crystal & symmetry & method & net moment [μB per atom] & observed \\
\hline
hexagonal CoPd & P$\bar{6}$m2 & WC & 1.09 & CoPd (alloy, Fm-3m): saturation moment per atom 1.165 μB (magnetic induction) \\